At the PET-OMat-S+D3(BJ) (machine-learned potential) level, TeOF$_2$ (P1, no. 1) (remark: without LO-TO splitting) shows a highest Γ-point phonon frequency of 740 cm-1.
At the DFT-r2SCAN level, Mg$_3$HgSeTe$_3$ (P3m1, no. 156) (remark: without LO-TO splitting) shows a highest Γ-point phonon frequency of 298 cm-1.
At the DFT-PBEsol level, Zn$_4$Cd$_4$S$_7$Se (P3m1, no. 156) (remark: without LO-TO splitting) shows a highest Γ-point phonon frequency of 336 cm-1.
According to DFT-PBEsol, InCa$_2$SbO$_6$ (C2/m, no. 12) (-0.8% equibiaxial strain in (100)) (remark: without LO-TO splitting) has a highest Γ-point phonon frequency of 729 cm-1.
According to DFT-PBEsol, ω-Ti (+1.5% [0001] uniaxial strain) (remark: without LO-TO splitting) has a highest Γ-point phonon frequency of 219 cm-1.
At the DFT-PBEsol level, KAg2YCl6 (R-3) (remark: without LO-TO splitting) shows a highest Γ-point phonon frequency of 252 cm-1.
According to DFT-PBEsol, AlIn$_3$P$_2$As$_2$ (P3m1, no. 156) (-1.5% [1$\bar{1}$00] uniaxial strain) (remark: without LO-TO splitting) has a highest Γ-point phonon frequency of 368 cm-1.
According to DFT-PBEsol, ScCsS$_2$ (P6$_3$/mmc, no. 194) (under 6 GPa) (remark: without LO-TO splitting) has a highest Γ-point phonon frequency of 392 cm-1.
According to DFT-r2SCAN, Al$_3$InP$_2$Sb$_2$ (P$\bar{4}$m2, no. 115) (remark: without LO-TO splitting) has a highest Γ-point phonon frequency of 390 cm-1.
According to HSE12s, Fe3MgSn2 (P6/mmm) (remark: doubtful; without LO-TO splitting) has a highest Γ-point phonon frequency of 276 cm-1.
At the DFT-PBEsol level, TaRbSCl$_4$ (C2, no. 5) (+2% equibiaxial strain in (010)) (remark: without LO-TO splitting) shows a highest Γ-point phonon frequency of 460 cm-1.
At the DFT-PBEsol level, ZnHg$_3$STe$_3$ (R3m, no. 160) (remark: without LO-TO splitting) shows a highest Γ-point phonon frequency of 269 cm-1.
At the DFT-PBEsol level, Pt$_2$MoWTa$_4$ (Amm2, no. 38) (remark: without LO-TO splitting) shows a highest Γ-point phonon frequency of 222 cm-1.
According to PET-MAD-S 1.6+D3(BJ) (machine-learned potential), Ti$_3$N$_4$ (Pnma, no. 62) (remark: without LO-TO splitting) has a highest Γ-point phonon frequency of 817 cm-1.
According to HSE06+D3(BJ), In2Ga2SSe3 (Pm) (remark: without LO-TO splitting) has a highest Γ-point phonon frequency of 314 cm-1.
At the r2SCAN+D3(BJ) level, 2H-NbSe$_2$ (P6$_3$/mmc, no. 194) ([1$\bar{1}$00]–[0001] shear strain: +1.5%) (remark: without LO-TO splitting) shows a highest Γ-point phonon frequency of 301 cm-1.
At the CAM-B3LYP level, LaAs$_2$O$_4$Br (P4/mmm, no. 123) (remark: without LO-TO splitting) shows a highest Γ-point phonon frequency of 573 cm-1.
According to r2SCAN+D4, BaSiP$_2$O$_8$ (C2/m, no. 12) (under 1.5 GPa) (remark: without LO-TO splitting) has a highest Γ-point phonon frequency of 1224 cm-1.
According to DFT-r2SCAN, scheelite-type WBaO$_4$ ([110]–[001] shear strain: +2.4%) (remark: without LO-TO splitting) has a highest Γ-point phonon frequency of 938 cm-1. Measurements on unstrained WBaO4 (scheelite, I41/a) find a highest zone-centre phonon of 926 cm⁻¹ (single crystal, 300 K, Raman scattering).
At the DFT-HSE06 level, GePb$_2$Te$_3$ (P$\bar{3}$m1, no. 164) (remark: without LO-TO splitting) shows a highest Γ-point phonon frequency of 142 cm-1.
At the DFT-r2SCAN level, Al$_2$ScN$_3$ (P$\bar{6}$m2, no. 187) (+1.5% [1$\bar{1}$00] uniaxial strain) (remark: without LO-TO splitting) shows a highest Γ-point phonon frequency of 806 cm-1.
At the DFT (LDA) level, AlGa$_2$As$_3$ (C222$_1$, no. 20) (remark: without LO-TO splitting) shows a highest Γ-point phonon frequency of 368 cm-1.
At the DFT-HSE06 level, Sc$_4$AsSe$_3$ (Cmmm, no. 65) (+1% equibiaxial strain in (001)) (remark: without LO-TO splitting) shows a highest Γ-point phonon frequency of 269 cm-1.
According to DFT-HSE06, CrB-type TaB (remark: without LO-TO splitting) has a highest Γ-point phonon frequency of 608 cm-1.
At the DFT-PBEsol level, Ge$_5$Si$_2$C (P3m1, no. 156) (+0.75% [11$\bar{2}$0] uniaxial strain) (remark: without LO-TO splitting) shows a highest Γ-point phonon frequency of 729 cm-1.
At the DFT-r2SCAN level, Bi$_2$GeO$_5$ (Cmc2$_1$, no. 36) (+1% equibiaxial strain in (001)) (remark: without LO-TO splitting) shows a highest Γ-point phonon frequency of 854 cm-1.
According to PET-OMAD-S+D3(BJ) (machine-learned potential), IrKS$_2$ (R3m, no. 160) (ε = +3% along [0001], all other strain components zero) (remark: without LO-TO splitting) has a highest Γ-point phonon frequency of 348 cm-1.
At the PET-OMat-S+D3(BJ) (machine-learned potential) level, TeBr$_3$ (Cm, no. 8) (remark: without LO-TO splitting) shows a highest Γ-point phonon frequency of 221 cm-1.
At the DFT-HSE06 level, cubic ZrMnF$_6$ (-0.5% equibiaxial strain in (001)) (remark: without LO-TO splitting) shows a highest Γ-point phonon frequency of 650 cm-1.
According to DFT-r2SCAN, MnCoO$_3$ (R$\bar{3}$, no. 148) (remark: without LO-TO splitting) has a highest Γ-point phonon frequency of 638 cm-1.
According to PET-OMAD-S (machine-learned potential), MoWSi$_2$ (P4mm, no. 99) (remark: without LO-TO splitting) has a highest Γ-point phonon frequency of 369 cm-1.
At the DFT-r2SCAN level, InGa2AlAs4 (Pmm2) (remark: without LO-TO splitting) shows a highest Γ-point phonon frequency of 372 cm-1.